β-As<sub>3</sub>V<sub>4</sub> by r2SCAN meta-GGA => net spin moment 0.00 μ_B/atom
STlZr<sub>3</sub> [Pm-3m, no. 221] by r2SCAN meta-GGA => intermediate-to-maximum principal plasma frequency ratio 1, α<sub>sol</sub> (flat surface) 45 %, visible light transmission (VLT) at 10 nm film thickness 18 %, LSPR quality factor −ε′/ε″ (λ = 633 nm) 0.00, reflectance at 633 nm 53 %, ΔR between polarizations at 633 nm 0 points
B<sub>3</sub>Ca<sub>4</sub>N<sub>6</sub>Na [Im-3m, no. 229] by r2SCAN meta-GGA => G-modulus 51 GPa, E-modulus 130 GPa
chalcopyrite As<sub>2</sub>BeSn [I-42d, no. 122] by HSE06 hybrid DFT => calculated lowest direct bandgap 1.51 eV
(310) AlIn<sub>2</sub>N<sub>3</sub> surface [Cmc2<sub>1</sub>, no. 36] by r2SCAN meta-GGA => surface energy per unit area 1.72 J m⁻²
YAu [Cmcm] by r2SCAN meta-GGA => net spin moment 0.00 μ_B/atom
magnesium tantalate (MgTa<sub>2</sub>O<sub>6</sub>) [Pbcn, no. 60] by HSE06 hybrid DFT => calculated band gap 5.84 eV [observed: MgTa2O6 (P42/mnm): optical gap = 4.28 eV (at an unstated temperature, from the absorption edge in transmission, on a single crystal)]
Li<sub>2</sub>MgO<sub>4</sub>Zr [I-4m2, no. 119] by HSE06 hybrid DFT => calculated lowest direct bandgap 4.93 eV
O<sub>4</sub>Pb<sub>2</sub>Pt [Pbam, no. 55] by r²SCANh => net spin moment 0.00 μ_B/atom
InPt<sub>2</sub>Y [P6<sub>3</sub>/mmc, no. 194] by Ziman's formula (on r²SCAN's electron-phonon coupling, with PBEsol's spin-orbit correction) => (1/ρ)(dρ/dT) of the phonon-limited resistivity at 300 K in r2SCAN with any SOC correction 0.347 % per K
Co<sub>2</sub>Si<sub>2</sub>Y [I4/mmm, no. 139] by r2SCAN meta-GGA => minimum Grüneisen parameter of zone-center modes above 50 cm⁻¹ 1.14, −∂ln ω/∂ln V of the highest-frequency phonon at Γ 2.21, pressure derivative of the highest zone-centre vibrational frequency 5.84 cm⁻¹ per GPa, maximum zone-center phonon frequency without the nonanalytic correction 409 cm-1, dω/dP of the highest Raman-active mode 5.84 cm⁻¹ per GPa, hydrostatic bulk modulus 155 GPa
Sc<sub>3</sub>Tl<sub>2</sub>Zn [P4/mmm, no. 123] by r2SCAN meta-GGA => heat of formation -0.37 eV/atom
Se<sub>4</sub>TlY<sub>5</sub> [I4/m, no. 87] by r²SCAN+rVV10 => theoretical density 6.41 g/cm^3, signed distance to the hull of all other phases (positive above) 1 meV/atom, cohesive energy per atom 5.24 eV/atom, DOS at the Fermi level 0.33 per eV per atom
Bi<sub>5</sub>Sc<sub>6</sub>Te [C2/m, no. 12] by r2SCAN meta-GGA => V/N 26.9 Å^3/atom
Hf3AlC [Cmcm] by r2SCAN meta-GGA => heat of formation -0.68 eV/atom
Li6Au2Zn [R-3m] by r2SCAN meta-GGA => net spin moment 0.00 μ_B/atom
beta-tantalum oxynitride, temperature: 300, mass of: Ta, mass: 92.9 by Boltzmann equation in the hybrid HSE06, with Ta's mass set to 92.9 => wave-like tunneling fraction of κ<sub>L</sub> at 300 K from the HSE06 Boltzmann transport equation with one element's atomic mass altered 1.49 %, proportion of heat-carrying phonon scattering due to 4-phonon interactions at 300 K (Peierls-Boltzmann equation, HSE06 hybrid functional, one element assigned a different mass) 2.1 %, κ<sub>L</sub>-weighted median phonon MFP at 300 K (HSE06 BTE, one element's atomic mass modified) 70.3 nm, a-axis lattice thermal conductivity at 300 K (BTE, HSE06, atomic mass of one element modified) 25.48 W/(m·K), κ<sub>ph</sub>,b (300 K, HSE06 BTE, modified mass for one atomic species) 26.24 W/(m·K), κ<sub>lat</sub>,c (300 K, BTE, HSE06, mass substitution on one element) 25.71 W/(m·K)
N<sub>2</sub>ThY [P4/mmm, no. 123] by r2SCAN meta-GGA => net spin moment 0.00 μ_B/atom
InGa3As4 [P-43m] by r²SCAN+rVV10 => bulk elastic modulus 70 GPa
(11-21) Al<sub>5</sub>W surface [P6<sub>3</sub>22, no. 182] by r2SCAN meta-GGA => surface energy per unit area 1.75 J m⁻²
As<sub>2</sub>BaCu<sub>2</sub>O<sub>8</sub> [P2<sub>1</sub>/c, no. 14] by r2SCAN meta-GGA => V/N 14.0 Å^3/atom [observed: volume = 13.88 Å³/atom (diffraction)]
zinc cyanamide (ZnCN<sub>2</sub>) [P4<sub>2</sub>/mmc, no. 131] by HSE06 hybrid DFT => net spin moment 0.00 μ_B/atom
Sc3GaO6 [Ia-3], (111) surface by r2SCAN meta-GGA => ionization potential (IP) 6.48 eV
(001) Mg<sub>2</sub>RhSc<sub>2</sub> surface [I4/mmm, no. 139] by r2SCAN meta-GGA => work function 3.02 eV
F<sub>5</sub>OSn<sub>2</sub> [C2/m, no. 12] by r2SCAN meta-GGA => V/N 14.3 Å^3/atom [observed: volume = 14.19 Å³/atom (293 K, diffraction)]
Li<sub>2</sub>S<sub>3</sub>Sn [C2/c, no. 15] by perturbation theory (r²SCAN) => clamped-ion permittivity ε<sub>∞</sub> used for AMSET transport calculations 6.1
LiBC [P63/mmc] by HSE06 hybrid DFT => calculated lowest direct bandgap 1.95 eV, theoretical density 2.19 g/cm^3, signed distance to the hull of all other phases (positive above) -96 meV/atom
hexagonal potassium bismuthide [P6<sub>3</sub>/mmc, no. 194] by r²SCAN+rVV10 => net spin moment 0.00 μ_B/atom
Mg2Ga2Te2Se3 [P-3m1] by rev-vdW-DF2 => theoretical density 4.77 g/cm^3, signed distance to the hull of all other phases (positive above) 2 meV/atom
Bi<sub>3</sub>InTe<sub>6</sub> [R3m, no. 160] by r²SCAN+rVV10 => V/N 34.0 Å^3/atom
Au<sub>3</sub>La<sub>3</sub>Ni [Imm2, no. 44] by r²SCAN+rVV10 => V/N 25.0 Å^3/atom
In<sub>2</sub>O<sub>7</sub>Ti<sub>2</sub> [C2/m, no. 12], temperature: 300 by Boltzmann equation in the hybrid HSE06 => mean phonon thermal conductivity at 300 K from Boltzmann transport with the HSE06 hybrid functional 6.51 W/(m·K), lattice thermal conductivity along the least conductive direction at 300 K (BTE, HSE06) 6.41 W/(m·K), κ<sub>L</sub>,max/κ<sub>L</sub>,min at 300 K (HSE06, BTE) 1.05, HSE06 mean relative line width of the phonon modes at 300 K from the Peierls-Boltzmann equation 3.07 %, relative coherence contribution to the lattice thermal conductivity at 300 K (BTE, HSE06) 6.16 %